DFT results

According to PBE, Hf2V2Si3Ge (Pm) (+1.6% biaxial strain in the (001) plane) has a theoretical band gap of 0.00 eV.
At the PBEsol level, orthorhombic manganese disulfide (Pnma, No. 62) shows a lattice parameter along the a axis of 11.45 angstrom, a b-axis length of 3.261 angstrom, a lattice constant c of 5.021 angstrom, a theoretical density of 4.219 g cm⁻³, an average distance from each atom to its closest neighbor of 2.246 angstrom and a minimum distance from S to its nearest neighbors of 2.219 angstrom. Experimentally, MnS2 (Pa-3) has a density of 3.463 g/cm³ (specific gravity relative to water).
According to PET-OMAD-S+D3(BJ) (machine-learned potential), rhombohedral IGZO (R3m, No. 160) (-3.6% uniaxial strain along [0001]) has a strain energy of 8.395 meV atom⁻¹ and a tension-positive uniaxial stress of -6.327 GPa.
At the PBEsol level, δ-zirconium dihydride shows a mean atomic volume of 9.0 Å³ per atom. In the lab, ZrH2 (I4/mmm) shows a volume of 9.09 Å³/atom (diffraction).
According to SevenNet-0 (machine-learned potential), MgMnO3 (R-3) (remark: not the ground state) has a mean atomic volume of 10.1 Å³ per atom.
At the SevenNet-0 (machine-learned potential) level, monoclinic Cu₄Na₂S₃ (C2/m, No. 12) shows a mean atomic volume of 16.7 Å³ per atom. In the lab, it shows a volume of 16.50 Å³/atom (diffraction).
According to PBE+D3(BJ), trigonal SnTiS₄ (P3̄m1, No. 164) (+2.4% biaxial strain in the (0001) plane) (remark: doubtful: the gap is so narrow that the bands may be inverted) has an electron effective mass m* of 0.76 mₑ.
At the PBE level, orthorhombic ZnCdMgO₃ (Imm2, No. 44) (-3% uniaxial strain along [100]) shows a lowest zone-centre optic mode frequency (negative when imaginary) of 78.88 cm^-1.
At the PBE level, rhombohedral HfTi₃CN₃ (R3m, No. 160) shows a lattice parameter along the a axis of 3.084 angstrom, a lattice constant c of 30.05 angstrom, a theoretical density of 7.570 g cm⁻³ and an average distance from each atom to its closest neighbor of 2.162 angstrom.
At the LDA level, tetragonal Co₃CdO₄ (P4̄m2, No. 115) (remark: not the ground state) shows a near-Fermi-level density of states (DOS, window half-width ≈ 0.2 eV) of 1.065 states/eV per atom, a near-EF spin polarization of -66.28 % and a maximum site-projected spin moment of 2.462 Bohr magnetons.
According to PBEsol, hexagonal close-packed aluminum has a mean atomic volume of 16.3 Å³ per atom. When Al (Fm-3m) is measured, the volume is 16.41 Å³/atom (diffraction).
According to EAM (force field), orthorhombic Co₃Fe (Pmmm, No. 47) (+2% uniaxial strain along [010], other dimensions held) has a strain energy of 2.740 meV atom⁻¹ and a tension-positive uniaxial stress of 3.788 GPa.
According to PET-OMat-S (machine-learned potential), monoclinic Ti₃Hf₂B₂C₃ (Cm, No. 8) (remark: without LO-TO splitting) has a highest optical phonon frequency at Γ of 653 cm^-1.
At the PBE level, tetragonal NbTiSr₂O₆ (I4/m, No. 87) (+2% biaxial strain in the (001) plane) shows a lattice parameter along the a axis of 5.760 angstrom, a lattice constant c of 7.931 angstrom, a theoretical density of 5.200 g cm⁻³, an average distance from each atom to its closest neighbor of 2.164 angstrom, a minimum distance from Nb to its nearest neighbors of 1.996 angstrom and a longest Nb–X distance (X = first-shell neighbor) of 2.040 angstrom.
According to rev-vdW-DF2, hexagonal TaMg₁₄Ca (P6̄m2, No. 187) (remark: doubtful: it includes the strain energy of another functional's geometry) has a formation energy from the elements of 0.12 eV/atom.
At the r2SCAN+D3(BJ)-ATM level, rhombohedral TiSiC₂ (R3m, No. 160) (+1.6% uniaxial strain along [0001]) (remark: without LO-TO splitting) shows a highest optical phonon frequency at Γ of 756 cm^-1.
At the SevenNet-l3i5+D3(BJ) (machine-learned potential) level, triclinic ordered Si₀.₅Ge₀.₅O₂ (P1, No. 1) (P1 order with 50% unlike pairs) shows a mean atomic volume of 15.5 Å³ per atom.
At the PBE level, tetragonal CrCd₂O₄ (I4/mmm, No. 139) (at 5 GPa) shows a net magnetization of 0.28 μB/atom.
At the PBEsol level, rhombohedral lead metaantimonate (R3, No. 146) shows an electron effective mass m* of 1.04 mₑ.
At the MACE-MPA-0 (machine-learned potential) level, orthorhombic Ga₄CuRu (Pmmm, No. 47) (+0.75% biaxial strain in the (001) plane) shows a mean atomic volume of 16.2 Å³ per atom.
At the PBEsol level, monoclinic CdCa₅O₆ (Cm, No. 8) (-1.5% uniaxial strain along [100]) shows a longest Ca–X distance (X = first-shell neighbor) of 2.381 angstrom and a ⟨ε⊥⟩ of 0.464 %.
At the PBEsol level, trigonal AlGaInN₃ (P3m1, No. 156) shows an elastic modulus C33 of 364.2 GPa, an elastic modulus C44 of 67.22 GPa, a polycrystalline Poisson's ratio ν (Hill average) of 0.290, an empirically estimated Vickers hardness of 12.41 GPa, a longitudinal sound speed in the polycrystalline material of 7.007 km s⁻¹ and a transverse acoustic velocity vT in polycrystalline form of 3.809 km s⁻¹.
At the LDA level, monoclinic NiCoSi₄ (C2/m, No. 12) shows a near-Fermi-level density of states (DOS, window half-width ≈ 0.4 eV) of 0.189 states/eV per atom.
At the PBEsol level, tetragonal Nb₂LaAgO₇ (I4̄m2, No. 119) (at 5 GPa) shows a mean atomic volume of 13.8 Å³ per atom. When Nb2LaAgO7 (I41/acd) at ambient pressure is measured, the volume is 14.63 Å³/atom (diffraction).